Computed values

(PCl4)(TeCl5) in P4/n, tetragonal by DFT-HSE06 => calculated E_gap 2.32 eV
tolovkite (IrSbS) in P213, cubic by DFT-r2SCAN => high-frequency relative permittivity 14.60, lowest optical phonon frequency ω_opt(Γ) 110 1/cm, maximum zone-center phonon frequency with LO-TO splitting 357 1/cm, 1/ε∞ − 1/ε_0 0.0154
Ti2MoB2 in Cmmm, orthorhombic by DFT-r2SCAN => net magnetization 0.00 μB per atom
Li2BeH4 in Pna21 by DFT-PBEsol => ΔHf -0.29 eV/atom
RhCuZn2 in I4/mmm, tetragonal by DFT-PBEsol => Allen–Dynes logarithmic average frequency 13.7 meV, electron–phonon coupling constant times mean square phonon energy 56 meV²
NaCl-type LaTe by DFT-PBEsol => electrical resistivity anisotropy ratio (max/min) 1.00, phonon-limited electrical resistivity at 300 K in the lowest-resistivity direction 23.48 μΩ cm, resistivity of a square wire of width 8 nm at 300 K 35.7 μΩ cm, electron mean free time in the Drude model at 300 K 8.5 fs, unscreened plasma energy ħω_p calculated with the PBEsol functional 4.96 eV, ρph(77 K) from Ziman's resistivity formula 5.02 μΩ cm
Zr3C2 in C2/m by PBEsol, at 300 K with vibrations => finite-temperature volume V at 300 K (DFT-PBEsol, vibrations included) 15.41 A^3/atom
cubic BaCl2 in Fm-3m, cubic by DFT-HSE06 => calculated direct gap Eg^dir 6.93 eV
FrUTaO6 in P21, monoclinic, temperature: 300, mass of: Fr, mass: 220.0 by Boltzmann equation in r2SCAN, with Fr's mass set to 220 => off-diagonal share of the phonon thermal conductivity at 300 K from r2SCAN Boltzmann transport with one atomic species assigned a different mass 43 %, 4-phonon to total scattering rate ratio τ_4ph⁻¹/τ_tot⁻¹ for heat-carrying modes with one element's mass rescaled (phonon BTE, r2SCAN, 300 K) 13 %, phonon mean free path at 50% cumulative lattice thermal conductivity at 300 K (BTE, r2SCAN, one element's mass changed) 4.4 nm, lattice thermal conductivity along the a axis at 300 K from the Boltzmann transport equation in r2SCAN with the atomic mass of one element changed 1.44 W/mK, κL along b at 300 K (r2SCAN, phonon BTE, modified mass for one element) 1.47 W/mK, c-axis lattice thermal conductivity at 300 K from the Boltzmann transport equation in r2SCAN with the atomic mass of one element altered 1.37 W/mK
NaAlF4 in C2, monoclinic by DFT-r2SCAN => atomic volume 13.3 A^3/atom; vs measured: NaAlF4 (Cmcm): volume 11.84 Å³/atom (diffraction)
MoTc in Pm-3m, cubic by DFT-r2SCAN => density 10.73 g/cc, cohesive energy 5.87 eV/atom, total density of states (TDOS) at EF 1.087 per eV per atom
LaPt in Cmcm, orthorhombic by isotropic Eliashberg theory in r2SCAN => Tc (isotropic Migdal–Eliashberg) 0.4 K
Zr4TiNb5Al2 in Pm, monoclinic by DFT-r2SCAN => net magnetization 0.00 μB per atom
Sr2NiCu3Ga2 in R3m, rhombohedral, wavelength: 633, thickness: 10 by r2SCAN+rVV10, from the optical spectrum => conduction-electron plasma energy 5.54 eV
B2 LiPd by DFT-r2SCAN => resistivity ρ at 300 K 2.7 μΩ cm
RbLiSO4 in I-4, tetragonal by DFT-HSE06 => ΔHf -1.95 eV/atom
HgMnS2 in P-4m2, tetragonal by r2SCAN+rVV10 => ΔHf -0.64 eV/atom
CaAl2C2 in P-3m1 by DFT-r2SCAN => density 3.02 g/cc, cohesive energy 5.26 eV/atom
beta-AgI in P63mc, hexagonal by DFT-r2SCAN => net magnetization 0.00 μB per atom
HfTiCl4 in P1, triclinic by r2SCAN+D4 => net magnetization 0.11 μB per atom
Ti3PtN in P4/mbm, tetragonal by r2SCAN+rVV10, from the Fermi surface => average unscreened plasma frequency 3.09 eV
LuYSc2O6 in Pmc21, orthorhombic by DFT-r2SCAN => incompressibility 180 GPa
BaAu2S2 in I41/amd, tetragonal by r2SCAN+rVV10 => m*_DOS,e 0.81 mₑ, smallest principal value of the conduction-band effective mass tensor 0.29 mₑ, heaviest principal electron mass 0.55 mₑ, splitting between the lowest and next conduction bands at the conduction band minimum 0.00 eV, DOS effective mass md* for holes 1.96 mₑ, hole effective mass in the lightest direction 0.59 mₑ
GaSiS in R-3m, rhombohedral by DFT-HSE06 => net magnetization 0.00 μB per atom